| formula | space group | case | experiment | functional | remark | highest zone-center phonon [cm⁻¹] |
|---|---|---|---|---|---|---|
| gamma-CMo | - | at a pressure of 6 GPa | - | PBE | without LO-TO splitting | 607 |
| hexagonal LiO | No. 194 | -0.8% [11-20] uniaxial strain | unstrained LiO (P63/mmc): highest zone-centre phonon 790 cm⁻¹ (powder, Raman) | PBE | without LO-TO splitting | 799 |